Simulation summary

## CGa$_{6}$Zr$_{10}$ (P$\bar{3}$1m), neutral B$_{\mathrm{i}}$, 34-atom simulation cell
GGA-PBEsol results
average DOS within approximately ±0.4 eV of the Fermi level: 0.760 states/eV per atom

## AgMg$_{4}$SrZn$_{2}$ (R$\bar{3}$m), neutral Mg$_{\mathrm{i}}$, 32-atom simulation cell
HISS results
average DOS within approximately ±0.4 eV of the Fermi level: 0.340 states/eV per atom

## AuIn$_{3}$Ni$_{2}$Y$_{3}$ (P31m), neutral O$_{\mathrm{i}}$, 27-atom simulation cell
r²SCAN results
average DOS within approximately ±0.4 eV of the Fermi level: 0.550 states/eV per atom

## β-magnesium molybdate, Hf$_{\mathrm{Mo}}$ (site 1 of 2), substituted fraction x = 1/4
HSE06 results
calculated max. energy gap near E$_{F}$: 2.354 eV
calculated electronic gap between occupied and empty levels: 1.400 eV
total spin moment per cell: 2 μB
largest single-site spin moment (m$_{max}$): 0.633 μB
measured: undoped MgMoO4 (C2/m): band gap 4.97 eV (single crystal, optical absorption edge)

## CoNi2Sn4 (R-3m), Mn substituting for Ni, 1 in 8
HSE06 results
remark: doubtful
total spin moment per cell: 10.13 μB

## Al$_{3}$O$_{2}$SY$_{9}$ (P$\bar{3}$m1)
vdW-DF2 results
average DOS within approximately ±0.4 eV of the Fermi level: 0.710 states/eV per atom
Y$_{3}$AlO–Y$_{3}$AlS mixing energy (Pm$\bar{3}$m endmembers as reference): 6.604 meV per atom

## CuScY, thin film exposing the (110) face, ~12 Å thick, indexed on the ordered crystal's axes, outermost Cu replaced by Pd
GGA-PBEsol results
average nearest-neighbor distance: 2.732 Å
height difference Δz between the highest and lowest atoms: 9.564 Å
minimum distance d$_{min}$ from a substitution site to any atom in the rest of the slab: 2.628 Å

## PtNi6 (R-3m)
EAM (force field) results
atomic volume: 11 A^3/atom